compound & space group & case & theory & remark & atomic volume [A^3/atom] & measured \\
\hline
tetragonal TaVMoRu & P4mm & - & r²SCAN-L & - & 15 & - \\
SrAu6F8 & R-3 & - & DFT (PBEsol) & - & 16 & - \\
tetragonal CaLa$_2$Ru & P4/mmm & - & r2SCAN meta-GGA & - & 32 & - \\
hexagonal CaZnSn & P6$_3$/mmc & - & optB88-vdW & - & 25 & CaZnSn (P63mc): volume 23.86 Å³/atom (diffraction) \\
tetragonal Sc$_2$Y & I4/mmm & - & r2SCAN meta-GGA & - & 28 & - \\
monoclinic KGaSe$_2$ & C2/c & - & PET-OMAD-S (machine-learned potential) & - & 29 & - \\
ZnSiBi2 & I-42d & - & r2SCAN meta-GGA & - & 31 & - \\
trigonal Sr$_2$CN$_2$F$_2$ & P-3m1 & +1% uniaxial strain parallel to [1-100] & SevenNet-l3i5 (machine-learned potential) & - & 17 & - \\
monoclinic Al$_4$PtNi & P2/m & - & EAM (force field) & doubtful: it relaxed to a cell whose proportions differ from the given one's by over 8% & 15 & - \\
tetragonal Tl$_2$AsBi & I-42d & - & r2SCAN meta-GGA & - & 36 & - \\
Pt2SSe & P-4m2 & -2% uniaxial strain along [110] & PET-OMAD-S (machine-learned potential) & - & 20 & - \\
rhombohedral TaTiMoP$_3$ & R3 & - & r2SCAN meta-GGA & - & 15 & - \\
monoclinic Be$_2$Zn$_3$CdSe$_2$Te$_4$ & C2 & - & HSE06 hybrid DFT & - & 26 & - \\
Ba5SnS6 & C2/m & - & r2SCAN meta-GGA & - & 32 & - \\
LiCaBN2 & I-4m2 & - & N12 & - & 16 & - \\
trigonal SnHg$_5$Se$_5$Te & P3m1 & - & DFT (PBEsol) & - & 24 & - \\